Simulation summary

* OsPt4 [R-3m]: LDA (remark: doubtful: it includes the strain energy of another functional's geometry) E_f 0.0 eV per atom
* HfTaC2 [P4/mmm, #123]: MACE-MPA-0 (machine-learned potential) E_f -0.9 eV per atom
* ZnCr2Se4 [Fd-3m, #227]: PBE E_f -0.6 eV per atom
* W2MoS4Se2 [Cm]: rev-vdW-DF2 E_f -0.9 eV per atom
* In3Al2PAs4 [Cm, #8]: PET-OMat-S (machine-learned potential) E_f -0.3 eV per atom
* Mg2Zn2SiGeO8 [Cm, #8]: SCAN (remark: doubtful: it includes the strain energy of another functional's geometry) E_f -2.4 eV per atom
* TiNiSi2 [Pmn21, #31]: PET-OMat-S (machine-learned potential) E_f -0.5 eV per atom
* SnGeSi4O12 [C2]: WC E_f -2.3 eV per atom
* B2 nickel monoaluminide: MACE-MPA-0 (machine-learned potential) E_f -0.7 eV per atom; vs lab value: formation enthalpy -132.6 kJ/mol (solution calorimetry)
* BaCu2PAs [I4mm]: WC (remark: doubtful: it includes the strain energy of another functional's geometry) E_f -0.6 eV per atom
* Pt4S3Se4Te [Pm, #6]: LDA (remark: doubtful: it includes the strain energy of another functional's geometry) E_f -0.4 eV per atom
* GaAlSe3 [Cc, #9]: RPBE+D3 E_f -0.8 eV per atom
* Pd16SbPI2 [I-4, #82]: MACE-MPA-0 (machine-learned potential) E_f -0.1 eV per atom
* SnGe4Se2Te3 [Cm]: LDA (remark: doubtful: it includes the strain energy of another functional's geometry) E_f -0.1 eV per atom
* Al5GaN4As2 [P31m, #157]: PBE+D3 E_f -0.7 eV per atom
* WCrSi4 [C2/m]: r2SCAN E_f -0.3 eV per atom